First-principles data

Formula, Symmetry, System, Functional, Remark, Volume [Å³/atom], lab value
In₂GaAs₃, "P3m1, no. 156", -, r²SCAN, -, 27, -
CoPd3Ni2Si3, I-4m2, -, SevenNet-l3i5 (machine-learned potential), -, 14, -
ZnTlGaO₄, "R3m, no. 160", external pressure of 3 GPa, WC, -, 12, -
ordered Ge₀.₇₅Si₀.₂₅, "R3m, no. 160", +2.4% (112̄0) biaxial strain, PBE, -, 24, -
fluorite-type Al₂Cu, "Fm3̄m, no. 225", -3% (001) biaxial strain, PBE, -, 16, unstrained Al2Cu (I4/mcm): volume 14.96 Å³/atom (diffraction)
CaPbS₂, "P4/mmm, no. 123", -, PET-OMAD-S (machine-learned potential), -, 24, -
tsumoite (BiTe), -, -, PBE+D3(BJ), -, 34, volume 33.89 Å³/atom (diffraction)
Ba2ZrTiO6, P4mm, -, rSCAN, -, 14, -
PtNi3, P2/m, at 8 GPa, MEAM (force field), doubtful: it relaxed to a cell whose proportions differ from the given one's by over 8%, 12, -
α-B2O3, P3121, -, LDA, -, 9, volume 9.05 Å³/atom (diffraction)
ZrSiO₄, "F4̄3m, no. 216", -, LDA, -, 23, ZrSiO4 (I41/amd): volume 10.90 Å³/atom (diffraction)
BaZnSe₂, "P3m1, no. 156", external pressure of 2 GPa, PBEsol+D3, -, 30, -
TiSiC₂, "P6₃mc, no. 186", -, PBE, -, 12, -
AgCuBr2, R3m, -, revPBE, -, 29, -
Ga5AlN6, Cm, +3% biaxial strain in the (001) plane, PBE, -, 12, -
La₃Mg, "Pm3̄m, no. 221", -, MACE-MPA-0 (machine-learned potential), -, 34, -